Simulation summary

According to GGA-PBEsol, MgCd3S2Se2 (Cm) has a heat of formation of -0.76 eV/atom.
According to GGA-PBE, Fe2KAs2 (No. 139) has a calculated bandgap energy of 0.00 eV. When Fe2KAs2 (I4/mmm) is measured, the band gap is 0 eV (a metal, no gap).
According to GGA-PBE, a 2D sheet of WTe2 has a mean nearest-neighbor separation of 2.748 angstrom, a vertical distance between the top and bottom atoms of 3.638 angstrom, a unit cell dimension a of 3.567 angstrom and an avg. NN distance at the Te site (3 neighbors) of 2.748 angstrom.
According to GGA-PBE, TiZrPb2O6 (No. 44) (remark: doubtful: the cell's symmetry or starting geometry may have kept it from a lower structure) has a harmonic mean of the directional hole effective masses of 0.502 m_e.
At the GGA-PBEsol level, Ta2O5 (No. 59) (+0.75% biaxial strain in the (001) plane) shows a volume per atom of 14.0 Å^3/atom. As measured, unstrained Ta2O5 (Pmmm) has a volume of 12.73 Å³/atom (diffraction).
At the GGA-PBE level, Mn5LaPr2Ge (No. 74) shows a unit cell dimension a of 7.372 angstrom, a b of 13.49 angstrom and a lattice parameter c of 7.750 angstrom.
According to r²SCAN, AlCuCoRu (No. 216) has a near-Fermi-level density of states (DOS, window half-width ≈ 0.2 eV) of 0.885 states/eV per atom, an average Fermi velocity of 2.941 10⁵ m/s, a DOS spin polarization near EF of -72.49 % and a maximum local spin moment of 1.476 μ_B.
According to GGA-PBE, ordered Si0.5Ge0.5 (No. 194) has a volume per atom of 18.4 Å^3/atom.
At the GGA-PBE level, ordered Sn0.5Ge0.5Pb4 (No. 160) shows a volume per atom of 41.1 Å^3/atom.
At the PW91 level, HgNa2O2 (No. 139) shows a calculated minimum direct energy gap of 1.875 eV.
At the GGA-PBEsol level, wurtzite BP shows a volume per atom of 11.5 Å^3/atom. Experiment gives BP (F-43m) a volume of 11.77 Å³/atom (diffraction).
At the DFT-LDA level, SrRuO3 (I4/mcm) (+2.4% uniaxial strain along [110]) shows a ⟨ε⊥⟩ of -0.732 %.
According to GGA-PBE, C15 CaAl2 (Fd-3m) has a volume per atom of 21.5 Å^3/atom. Experimentally, CaAl2 (Fd-3m) has a volume of 21.49 Å³/atom (diffraction).
At the GGA-PBEsol level, ordered Ge0.375Si0.625 (No. 8) shows a calculated minimum direct energy gap of 0.732 eV.
At the GGA-PBEsol level, rock salt NbC shows a volume per atom of 11.0 Å^3/atom. Experimentally, it has a volume of 11.16 Å³/atom (diffraction).
According to r²SCAN, TiZrBa2O6 (No. 123) (+1.6% uniaxial strain along [110]) has a ⟨ε⊥⟩ of -0.367 %.
According to PET-OMat-S (machine-learned potential), TaFeBa2O6 (No. 225) has a volume per atom of 13.8 Å^3/atom.
According to vdW-DF-cx, SbAlO3 (No. 99) (remark: doubtful: it includes the strain energy of another functional's geometry) has a heat of formation of -2.16 eV/atom.
According to GGA-PBE, Si3GeSn2 (No. 44) (-1% biaxial strain in the (001) plane) has a calculated bandgap energy of 0.00 eV.
According to PET-OMAD-S (machine-learned potential), InPt2YP (No. 129) (at 15 GPa) has a volume per atom of 17.5 Å^3/atom.
According to GGA-PBE, ordered Ge2.5Si0.5N4 (No. 216) (+2% biaxial strain in the (111) plane) has an electron band mass of 0.34 m_e.
At the rSCAN level, a 2D sheet of ordered Hf0.5Ti0.5Te3 shows a calculated bandgap energy of 0.00 eV.
According to DFT-LDA, MoPtTe4 (No. 187) (+1% biaxial strain in the (0001) plane) has a calculated bandgap energy of 0.00 eV.
At the GGA-PBE level, antiperovskite Sr3NSb (No. 221) shows a volume per atom of 28.4 Å^3/atom.
At the GGA-PBE level, half-Heusler CoNbSb shows a volume per atom of 17.8 Å^3/atom.
At the GGA-PBE level, In2Ga2PSbAs2 (C2) (+1.5% uniaxial strain along [010]) shows a maximum first-shell bond length around phosphorus of 2.595 angstrom and a ⟨ε⊥⟩ of -0.471 %.
At the GGA-PBEsol level, TaNbW2O8 (Cmm2) (+2% biaxial strain in the (010) plane) (remark: doubtful: the cells may differ in a second way, such as a distortion that only some of them made, so their differences needn't come from the stated change) shows a near-Fermi-level density of states (DOS, window half-width ≈ 0.4 eV) of 0.353 states/eV per atom, a total energy per atom referenced to zero strain of 22.45 meV/atom and a half-trace of the in-plane stress tensor (compression negative) of 9.723 GPa.
At the PET-OMat-S (machine-learned potential) level, ordered Sn0.5Ge0.5O2 (No. 65) (-2% biaxial strain in the (001) plane) shows a total energy per atom referenced to zero strain of 8.696 meV/atom and a half-trace of the in-plane stress tensor (compression negative) of -6.412 GPa.
At the GGA-PBEsol level, 1T-TaSe2 (+2% biaxial strain in the (0001) plane, other dimensions held) shows a near-Fermi-level density of states (DOS, window half-width ≈ 0.2 eV) of 0.565 states/eV per atom and an average Fermi velocity of 4.839 10⁵ m/s.
At the GGA-PBE level, NiPb3P4 (I-42m) (+1% biaxial strain in the (100) plane) shows a volume per atom of 26.3 Å^3/atom.
According to DFT-LDA, FeCo2Ni (P4/mmm) (+1% biaxial strain in the (100) plane) has a near-Fermi-level density of states (DOS, window half-width ≈ 0.2 eV) of 0.911 states/eV per atom, an average Fermi velocity of 3.047 10⁵ m/s, a DOS spin polarization near EF of -59.96 % and a maximum local spin moment of 2.567 μ_B.
According to MACE-MPA-0 (machine-learned potential), VMgPBr (No. 25) has a volume per atom of 25.4 Å^3/atom.